DFT results

1. Ba$_2$Pd$_5$Ga$_4$ in Fmmm: DFT-r2SCAN (remark: metallic, and in good metals electrons carry most of the heat) ratio of bulk modulus to shear modulus 2.79, longitudinal sound velocity 3.83 km/s, transverse acoustic velocity 1.88 km/s, mean sound velocity v$_m$ 2.12 km/s, Debye temperature θ$_D$ 229 K, minimum phonon thermal conductivity 0.56 W/mK
2. DyNiSn in P$\bar{6}$2m: DFT-r2SCAN (remark: metallic, and in good metals electrons carry most of the heat) ratio of bulk modulus to shear modulus 1.75, longitudinal sound velocity 4.37 km/s, transverse acoustic velocity 2.49 km/s, mean sound velocity v$_m$ 2.76 km/s, Debye temperature θ$_D$ 305 K, minimum phonon thermal conductivity 0.71 W/mK
3. Sc$_2$PtZn in P4/mmm: DFT-r2SCAN (remark: metallic, and in good metals electrons carry most of the heat) ratio of bulk modulus to shear modulus 2.26, longitudinal sound velocity 4.76 km/s, transverse acoustic velocity 2.51 km/s, mean sound velocity v$_m$ 2.81 km/s, Debye temperature θ$_D$ 320 K, minimum phonon thermal conductivity 0.80 W/mK
4. Ti2NbAl in Cmcm: DFT-r2SCAN (remark: metallic, and in good metals electrons carry most of the heat) ratio of bulk modulus to shear modulus 2.15, longitudinal sound velocity 6.38 km/s, transverse acoustic velocity 3.41 km/s, mean sound velocity v$_m$ 3.81 km/s, Debye temperature θ$_D$ 444 K, minimum phonon thermal conductivity 1.1 W/mK
5. YMg4Au5 in P4/mmm: DFT-r2SCAN (remark: metallic, and in good metals electrons carry most of the heat) ratio of bulk modulus to shear modulus 2.65, longitudinal sound velocity 3.60 km/s, transverse acoustic velocity 1.80 km/s, mean sound velocity v$_m$ 2.02 km/s, Debye temperature θ$_D$ 227 K, minimum phonon thermal conductivity 0.57 W/mK
6. BaGeF$_6$ in R$\bar{3}$m: DFT-r2SCAN ratio of bulk modulus to shear modulus 2.17, longitudinal sound velocity 4.46 km/s, transverse acoustic velocity 2.38 km/s, mean sound velocity v$_m$ 2.66 km/s, Debye temperature θ$_D$ 330 K, minimum phonon thermal conductivity 0.89 W/mK
7. NH4InCl4 in I41/a: r²SCAN+rVV10 ratio of bulk modulus to shear modulus 2.76, longitudinal sound velocity 3.14 km/s, transverse acoustic velocity 1.55 km/s, mean sound velocity v$_m$ 1.74 km/s, Debye temperature θ$_D$ 197 K, minimum phonon thermal conductivity 0.50 W/mK
8. quartz-type AlAsO$_4$: DFT-r2SCAN ratio of bulk modulus to shear modulus 1.28, longitudinal sound velocity 4.60 km/s, transverse acoustic velocity 2.85 km/s, mean sound velocity v$_m$ 3.14 km/s, Debye temperature θ$_D$ 390 K, minimum phonon thermal conductivity 1.0 W/mK
9. YAsO in Imm2: DFT-r2SCAN (remark: metallic, and in good metals electrons carry most of the heat) ratio of bulk modulus to shear modulus 2.59, longitudinal sound velocity 5.19 km/s, transverse acoustic velocity 2.62 km/s, mean sound velocity v$_m$ 2.94 km/s, Debye temperature θ$_D$ 331 K, minimum phonon thermal conductivity 0.83 W/mK
10. FeGeSi$_{30}$ in P1: DFT-r2SCAN ratio of bulk modulus to shear modulus 1.51, longitudinal sound velocity 8.48 km/s, transverse acoustic velocity 5.03 km/s, mean sound velocity v$_m$ 5.57 km/s, Debye temperature θ$_D$ 610 K, minimum phonon thermal conductivity 1.4 W/mK
11. K$_2$ZrTe$_3$ in P2$_1$/c: r²SCAN+rVV10 ratio of bulk modulus to shear modulus 2.55, longitudinal sound velocity 2.49 km/s, transverse acoustic velocity 1.26 km/s, mean sound velocity v$_m$ 1.42 km/s, Debye temperature θ$_D$ 128 K, minimum phonon thermal conductivity 0.26 W/mK
12. EuEr$_2$S$_4$ in Pnma: DFT-r2SCAN ratio of bulk modulus to shear modulus 1.77, longitudinal sound velocity 4.31 km/s, transverse acoustic velocity 2.45 km/s, mean sound velocity v$_m$ 2.72 km/s, Debye temperature θ$_D$ 283 K, minimum phonon thermal conductivity 0.62 W/mK
13. ZnAl2Te2Se2 in P1: r²SCAN+rVV10 ratio of bulk modulus to shear modulus 1.68, longitudinal sound velocity 3.99 km/s, transverse acoustic velocity 2.30 km/s, mean sound velocity v$_m$ 2.55 km/s, Debye temperature θ$_D$ 253 K, minimum phonon thermal conductivity 0.53 W/mK
14. U$_2$Co$_3$Al in P6$_3$/mmc: DFT-r2SCAN (remark: metallic, and in good metals electrons carry most of the heat) ratio of bulk modulus to shear modulus 2.54, longitudinal sound velocity 4.17 km/s, transverse acoustic velocity 2.12 km/s, mean sound velocity v$_m$ 2.38 km/s, Debye temperature θ$_D$ 290 K, minimum phonon thermal conductivity 0.78 W/mK
15. Mg2ZrRh4Ga in P4/mmm: DFT-r2SCAN (remark: metallic, and in good metals electrons carry most of the heat) ratio of bulk modulus to shear modulus 2.10, longitudinal sound velocity 5.62 km/s, transverse acoustic velocity 3.03 km/s, mean sound velocity v$_m$ 3.38 km/s, Debye temperature θ$_D$ 409 K, minimum phonon thermal conductivity 1.1 W/mK
16. NaCuTiS$_3$ in Pnma: DFT-r2SCAN ratio of bulk modulus to shear modulus 2.00, longitudinal sound velocity 4.74 km/s, transverse acoustic velocity 2.60 km/s, mean sound velocity v$_m$ 2.89 km/s, Debye temperature θ$_D$ 326 K, minimum phonon thermal conductivity 0.79 W/mK
17. CuAlTeSe in Cc: DFT-r2SCAN ratio of bulk modulus to shear modulus 2.15, longitudinal sound velocity 4.49 km/s, transverse acoustic velocity 2.41 km/s, mean sound velocity v$_m$ 2.69 km/s, Debye temperature θ$_D$ 276 K, minimum phonon thermal conductivity 0.62 W/mK
18. BiSc$_4$Te$_3$ in I4/mmm: r²SCAN+rVV10 (remark: metallic, and in good metals electrons carry most of the heat) ratio of bulk modulus to shear modulus 1.93, longitudinal sound velocity 4.32 km/s, transverse acoustic velocity 2.39 km/s, mean sound velocity v$_m$ 2.66 km/s, Debye temperature θ$_D$ 269 K, minimum phonon thermal conductivity 0.58 W/mK
19. LiTiO(AsO$_4$) in Pnma: DFT-r2SCAN ratio of bulk modulus to shear modulus 1.87, longitudinal sound velocity 6.77 km/s, transverse acoustic velocity 3.78 km/s, mean sound velocity v$_m$ 4.21 km/s, Debye temperature θ$_D$ 555 K, minimum phonon thermal conductivity 1.6 W/mK
20. Ni2Cu3In in P6/mmm: DFT-r2SCAN (remark: metallic, and in good metals electrons carry most of the heat) ratio of bulk modulus to shear modulus 2.54, longitudinal sound velocity 5.06 km/s, transverse acoustic velocity 2.57 km/s, mean sound velocity v$_m$ 2.88 km/s, Debye temperature θ$_D$ 363 K, minimum phonon thermal conductivity 1.0 W/mK
21. La3Au2Sb3 in P63/mmc: r²SCAN+rVV10 (remark: metallic, and in good metals electrons carry most of the heat) ratio of bulk modulus to shear modulus 1.85, longitudinal sound velocity 3.75 km/s, transverse acoustic velocity 2.10 km/s, mean sound velocity v$_m$ 2.34 km/s, Debye temperature θ$_D$ 228 K, minimum phonon thermal conductivity 0.47 W/mK
22. BaH$_2$ in Pnma: DFT-r2SCAN ratio of bulk modulus to shear modulus 1.72, longitudinal sound velocity 3.64 km/s, transverse acoustic velocity 2.08 km/s, mean sound velocity v$_m$ 2.32 km/s, Debye temperature θ$_D$ 261 K, minimum phonon thermal conductivity 0.62 W/mK
23. Mn$_2$HfSnO$_6$ in R3: r²SCAN+U ratio of bulk modulus to shear modulus 2.20, longitudinal sound velocity 6.52 km/s, transverse acoustic velocity 3.47 km/s, mean sound velocity v$_m$ 3.87 km/s, Debye temperature θ$_D$ 505 K, minimum phonon thermal conductivity 1.4 W/mK
24. LaNi2GeP in P4/nmm: DFT-r2SCAN (remark: metallic, and in good metals electrons carry most of the heat) ratio of bulk modulus to shear modulus 1.89, longitudinal sound velocity 5.55 km/s, transverse acoustic velocity 3.09 km/s, mean sound velocity v$_m$ 3.44 km/s, Debye temperature θ$_D$ 406 K, minimum phonon thermal conductivity 1.0 W/mK [experimental value: LaNi2GeP (alloy, I4/mmm): Debye temperature 369 K (calorimetric, T^3 term of heat capacity)]
25. La$_3$Fe$_2$Cu$_2$Si$_4$ in Immm: DFT-r2SCAN (remark: metallic, and in good metals electrons carry most of the heat) ratio of bulk modulus to shear modulus 1.71, longitudinal sound velocity 5.25 km/s, transverse acoustic velocity 3.01 km/s, mean sound velocity v$_m$ 3.34 km/s, Debye temperature θ$_D$ 370 K, minimum phonon thermal conductivity 0.87 W/mK
26. Ho$_2$Co$_2$Al in Immm: DFT-r2SCAN (remark: metallic, and in good metals electrons carry most of the heat) ratio of bulk modulus to shear modulus 2.71, longitudinal sound velocity 3.91 km/s, transverse acoustic velocity 1.95 km/s, mean sound velocity v$_m$ 2.18 km/s, Debye temperature θ$_D$ 247 K, minimum phonon thermal conductivity 0.63 W/mK
27. Y2NiCu3Al4 in P-4m2: DFT-r2SCAN (remark: metallic, and in good metals electrons carry most of the heat) ratio of bulk modulus to shear modulus 2.58, longitudinal sound velocity 5.47 km/s, transverse acoustic velocity 2.77 km/s, mean sound velocity v$_m$ 3.10 km/s, Debye temperature θ$_D$ 360 K, minimum phonon thermal conductivity 0.93 W/mK
28. Co$_2$Ni$_3$Pt$_3$ in Immm: DFT-r2SCAN (remark: metallic, and in good metals electrons carry most of the heat) ratio of bulk modulus to shear modulus 2.54, longitudinal sound velocity 4.92 km/s, transverse acoustic velocity 2.50 km/s, mean sound velocity v$_m$ 2.80 km/s, Debye temperature θ$_D$ 359 K, minimum phonon thermal conductivity 1.0 W/mK
29. V3OF11 in Pc: r²SCAN+U+rVV10 ratio of bulk modulus to shear modulus 1.27, longitudinal sound velocity 4.02 km/s, transverse acoustic velocity 2.49 km/s, mean sound velocity v$_m$ 2.75 km/s, Debye temperature θ$_D$ 356 K, minimum phonon thermal conductivity 0.95 W/mK
30. Pd8Ge2Te in C2/m: DFT-r2SCAN (remark: metallic, and in good metals electrons carry most of the heat) ratio of bulk modulus to shear modulus 3.83, longitudinal sound velocity 4.22 km/s, transverse acoustic velocity 1.86 km/s, mean sound velocity v$_m$ 2.10 km/s, Debye temperature θ$_D$ 248 K, minimum phonon thermal conductivity 0.70 W/mK
31. Ba$_{11}$In$_6$O$_3$ in I4/mcm: DFT-r2SCAN (remark: metallic, and in good metals electrons carry most of the heat) ratio of bulk modulus to shear modulus 1.69, longitudinal sound velocity 3.25 km/s, transverse acoustic velocity 1.87 km/s, mean sound velocity v$_m$ 2.08 km/s, Debye temperature θ$_D$ 192 K, minimum phonon thermal conductivity 0.37 W/mK
32. YPO4 in P21/c: DFT-r2SCAN ratio of bulk modulus to shear modulus 2.06, longitudinal sound velocity 7.08 km/s, transverse acoustic velocity 3.84 km/s, mean sound velocity v$_m$ 4.29 km/s, Debye temperature θ$_D$ 568 K, minimum phonon thermal conductivity 1.6 W/mK